First-principles data

[r2SCAN meta-GGA] MnPt7 (space group I4/mmm, tetragonal), uniaxial [110] strain of +0.5%: density of states within about 0.2 eV of the Fermi energy = 0.974 states/eV per atom, electron spin polarization in an energy window around E_F = 16.25 %, maximum site-projected spin moment = 4.071 μ_B, strain energy per atom = 0.255 meV/atom, longitudinal stress in uniaxial tension (+) or compression (−) = 1.177 GPa
[r2SCAN meta-GGA] D019 Fe3Ge (space group P63/mmc): average volume per atom = 12 A^3/atom; vs observed: volume = 12.21 Å³/atom (diffraction)
[AM05] In2Pd3 (space group P-3m1, trigonal): density of states within about 0.2 eV of the Fermi energy = 0.455 states/eV per atom
[SevenNet-0 (machine-learned potential)] F12Na2OsRu (space group C2, monoclinic): average volume per atom = 16 A^3/atom
[r2SCAN meta-GGA] Co4Ni3Ru (space group C2/m, monoclinic): calculated bandgap energy = 0.0 eV
[PET-MAD-S 1.6 (machine-learned potential)] AuCu4 (space group I4/mmm): compression modulus = 135 GPa
[PBEsol+SOC] CoCuAl (space group F-43m): density of states within about 0.2 eV of the Fermi energy = 0.868 states/eV per atom
[DFT (PBEsol)] F6InMnV (space group P312, trigonal): formation enthalpy = -2.4 eV per atom
[r2SCAN meta-GGA] Cl6CsInZn (space group P312, trigonal): m_e* = 0.79 m₀
[PET-OMAD-S (machine-learned potential)] CsSnBr3 (cesium tin tribromide) (space group P4/mbm, tetragonal): average volume per atom = 38 A^3/atom
[r2SCAN meta-GGA] Cu2VAlO4 (space group P-3m1): formation enthalpy = -2.1 eV per atom
[r2SCAN meta-GGA] Co3Nb2Ru (space group R-3m, rhombohedral): spectral reflectance at 589 nm = 65.75 %, index of refraction at 589 nm = 2.882, index of refraction at 193 nm = 1.077, extinction coefficient at 193 nm = 2.635
[optPBE-vdW] GePdS (space group Pca21, orthorhombic), (010) biaxial strain, ε = +1.5%: average volume per atom = 18 A^3/atom
[HSE06 hybrid DFT] CoNi4 (space group I4/mmm, tetragonal), keeping the RhNi4 lattice: density of states within about 0.2 eV of the Fermi energy = 0.423 states/eV per atom, electron spin polarization in an energy window around E_F = -58.02 %, maximum site-projected spin moment = 2.179 μ_B
[DFT (PBEsol)] F6SrV (space group R-3m, rhombohedral), opposite spins on successive (10-10) layers: maximum site-projected spin moment = 0.930 μ_B, total energy referenced to the ferromagnetically initialised calculation = 5.90 meV per V atom
[r²SCAN+D3(BJ)-ATM] C10H12N2O4 (space group P-1, triclinic): formation enthalpy = -0.4 eV per atom
[DFT (PBEsol)] Lu2S2Te (space group P-3m1, trigonal): VRH shear modulus G = 25.23 GPa, Hill-averaged Young's modulus = 67.56 GPa, elastic constant C11 = 95.67 GPa, elastic constant C12 = 61.57 GPa, elastic constant C13 = 52.73 GPa
[r²SCAN+rVV10] SSc2Se2 (space group R3m, rhombohedral): average volume per atom = 23 A^3/atom
[HLE17] rock-salt YN (space group Fm-3m), +2% uniaxial strain along [001], other dimensions held: calculated min. direct gap = 1.184 eV; vs observed: unstrained YN (Fm-3m): smallest direct gap = 1.45 eV (powder, optical absorption edge)
[SOGGA] inverse perovskite InNTi3, (001) biaxial strain, ε = +2%: calculated bandgap energy = 0.0 eV
[HSE06 hybrid DFT] InAl4PSb4 (space group I-4), at 1 GPa: lattice parameter a = 9.566 Å, c lattice constant = 6.056 Å, crystal density = 4.439 g/cm³, average nearest-neighbor distance = 2.536 Å
[r2SCAN meta-GGA] Al3As3Ga3PSb2 (space group Cm, monoclinic) (remark: doubtful): m_e* = 0.24 m₀
[DFT (PBEsol)] AlCdCu3Mg (space group P63mc, hexagonal): frequency of the lowest Γ-point optical mode (negative values denote imaginary frequencies) = 87.23 1/cm
[DFT-LDA] Cu3PbPd4 (space group I4/mmm, tetragonal): density of states within about 0.2 eV of the Fermi energy = 0.329 states/eV per atom